Calculated properties

| Crystal | Symmetry | System | expt. | Functional | Remark | Largest spin moment on one atom [μB] |
|---|---|---|---|---|---|---|
| Rb2RuI6(111) slab | Fm-3m | 19.1 Å thick film | - | WC | - | 1.371 |
| Fe2PVO7 | - | (010) slab, approximately 8 Å in thickness, {11-20}-oriented in the parent hexagonal frame, selenium in place of the outermost oxygen | - | HISS | - | 3.487 |
| CsGdZnTe3 | Cmcm | - | - | DFT-r2SCAN | - | 7.045 |
| Ca2MnO3 | P-3m1 | - | - | TPSS | - | 4.427 |
| Mn2ZnC | P6_3/mmc | neutral Mn-on-Zn antisite defect, 32-atom simulation cell | - | r2SCAN+rVV10 | doubtful: the result may have an error that comes from the set-up or the analysis | 3.929 |
| FeAsO4 | Pmn2_1 | - | FeAsO4 (P21/c): ordered moment = 4.01 μB (for Fe, 4.2 K, time-of-flight neutron powder diffraction) | DFT-HSE06 | not the ground state | 4.266 |
| FrRbMnF6(110) slab | F-43m | 9.4 Å thick film | - | DFT-PBEsol | - | 2.482 |
| B3 BeTe | - | Pd-for-Be substitution, on 1 of 27 sublattice sites | - | DFT-r2SCAN | - | 0.586 |
| MnO2 | - | (001) slab, ca. 10 Å thick | - | DFT-HSE06 | not the ground state | 2.777 |
| Sr2Sn | - | (001) film, about 10 Å thick, with Eu for the outermost Sr | - | DFT-PBEsol | - | 6.939 |
| W3MoS6Se2 | P-6m2 | neutral W vacancy (next to 3 S and 3 Se), 36-atom simulation cell | - | DFT (LDA) | - | 0.000 |
| clinopyroxene MgGeO3 | - | Mo-for-Ge substitution, on 1 of 8 sublattice sites | - | DFT-r2SCAN | doubtful: two programs disagree under PBEsol | 1.028 |
| CdGa2SiO6 | P-3m1 | neutral Ga-on-Si antisite defect, 40-atom simulation cell | - | DFT-PBEsol | - | 0.102 |
| Mn2B | I4/mcm | Fe-for-Mn substitution, on 1 of 16 sublattice sites | - | DFT-PBEsol | doubtful | 0.468 |
| InSnCrF6 | P3 | nanosheet, 1L | - | MS1 | - | 2.845 |
| CmCd3O4 | Pm-3m | - | - | WC | - | 6.607 |
| MnCo3(0001) slab | R-3m | 9.9 Å thick film | - | DFT-r2SCAN | doubtful: the result may owe much to the strain of another method's geometry | 3.489 |
| MgMnCo3O8 | C2 | - | - | DFT-r2SCAN | - | 2.813 |
| 1T-VSe2 | - | - | - | HISS | - | 1.831 |
| Rb2NaRuF6 | Fm-3m | (110) surface, 9.0 Å film | - | DFT-r2SCAN | - | 0.704 |
| BaAgVTe3(100) slab | P2_1/m | 7.8 Å thick film | - | DFT-r2SCAN | - | 2.315 |
| Ti3Si5C8 | P3m1 | P-for-Si substitution (site 1 of 5), dopant: P, 5% | - | DFT-r2SCAN | doubtful | 0.052 |
| Sr2RhCuO6 | - | (100) slab, ≈10 Å thick, O → C substitution at the outermost O sites | - | HISS | - | 1.307 |
| Tl2Cr2PbO8 | R-3m | neutral O vacancy (site 1 of 2), 26-atom simulation cell | - | DFT-r2SCAN | doubtful | 1.586 |